Computed values

At the LDA level, CaSn<sub>2</sub>ZnO<sub>4</sub> (P4mm) (remark: doubtful) shows a m<sub>h</sub>* (harmonic average over directions) of 1.055 m0.
At the PET-OMat-S (machine-learned potential) level, antifluorite sodium oxide ((110) plane strained biaxially by +0.8%) shows an average volume per atom of 14.7 Å³/atom. In the lab, unstrained Na2O (Fm-3m) shows a volume of 14.25 Å³/atom (diffraction).
At the PBE level, Be3ZnSSe3 (R3m) shows an electron effective mass m* of 0.42 m0.
At the PBE level, MnCoPdNi (Pmm2) shows a longest Pd–X distance (X = first-shell neighbor) of 2.732 Å.